Computed values

compound & space group & case & theory & remark & mean atomic volume [A^3/atom] & experimental value \\
\hline
monoclinic HfGe2Si3N8 & #5 & - & rSCAN & - & 10.9 & - \\
tetragonal ordered Sn0.5Ge0.5Pb3 & #111 & +1.5% biaxial strain in the (001) plane & r2SCAN & - & 38.9 & - \\
hexagonal CaGa2 & #194 & - & PET-OMat-S (machine-learned potential) & - & 21.6 & - \\
Al6Sb5Bi & P-4m2 & - & r2SCAN & - & 29.9 & - \\
monoclinic ordered Si0.5Sn0.5 & #8 & - & PET-OMAD-S (machine-learned potential) & - & 26.7 & - \\
trigonal InBNP & #156 & at 8 GPa & PBE+D3 & - & 13.2 & - \\
orthorhombic ThCoAl4 & #63 & - & r2SCAN & - & 17.9 & - \\
Cr2VWMn4 & R-3m & +2.25% biaxial strain in the (0001) plane & PET-OMAD-S (machine-learned potential) & - & 11.7 & - \\
monoclinic LiNbO3 & #12 & - & PET-OMat-S (machine-learned potential) & - & 13.0 & LiNbO3 (R3c): volume = 10.63 Å³/atom (293 K, diffraction) \\
monoclinic Sr3Mg3N4 & #10 & - & PET-OMat-S (machine-learned potential) & - & 18.7 & - \\
alpha-Li2O & - & at 4.5 GPa & r2SCAN & - & 7.6 & Li2O (Fm-3m) at ambient pressure: volume = 8.18 Å³/atom (diffraction) \\
monoclinic CoNi3Si8 & #12 & +2% uniaxial strain along [010] & GFN1-xTB (tight binding) & - & 14.6 & - \\
orthorhombic HfP2S6 & #43 & - & revPBE & - & 28.7 & - \\
tetragonal MgAl2HfO6 & #121 & - & PBEsol & - & 9.3 & - \\
rhombohedral GeVCSn & #160 & at 4 GPa & rev-vdW-DF2 & - & 16.9 & - \\
tetragonal ordered Zr0.25Ti0.75O2 & #115 & - & PET-MAD-S 1.6+D3(BJ) (machine-learned potential) & - & 12.0 & - \\
SnTeO4 & Cmmm & at 10 GPa & SevenNet-0 (machine-learned potential) & - & 12.9 & - \\
trigonal GeC5 & #156 & - & GFN1-xTB (tight binding) & - & 7.6 & - \\
face-centered cubic Au & - & - & EAM (force field) & - & 17.0 & volume = 16.88 Å³/atom (293 K, diffraction) \\
hexagonal InBiO2 & #194 & - & LDA & - & 18.6 & - \\
MgCd2ZnO4 & Pm & - & MACE-MPA-0 (machine-learned potential) & - & 14.4 & - \\
monoclinic Mo4S6SeTe & #6 & at 2 GPa & GFN1-xTB (tight binding) & doubtful: it relaxed to a cell whose proportions differ from the given one's by over 8% & 17.8 & - \\
monoclinic TiIr3O8 & #12 & at 5 GPa & PBEsol & - & 10.3 & - \\
monoclinic LiPd2FeO4 & #12 & +3% biaxial strain in the (010) plane & PBE & - & 11.1 & - \\
cubic BaTiO3 & #221 & - & PET-OMAD-S (machine-learned potential) & - & 12.6 & volume = 12.87 Å³/atom (diffraction) \\
Ta3NbS10 & P4mm & at 4 GPa & PBE & - & 31.7 & - \\
cubic GeZrO3 & #221 & at 6 GPa & PBEsol & - & 13.3 & - \\
monoclinic SnPb3Se2Te2 & #12 & - & r2SCAN & - & 31.5 & - \\
L10 PdPt & - & - & revPBE & - & 15.6 & - \\
tetragonal AgMnAs & #129 & - & PBE & - & 17.4 & - \\
W2MoGe3Si3 & Cm & +0.75% uniaxial strain along [001] & SevenNet-0 (machine-learned potential) & - & 14.6 & - \\
monoclinic CrMoB8 & #12 & - & PBEsol & - & 7.9 & - \\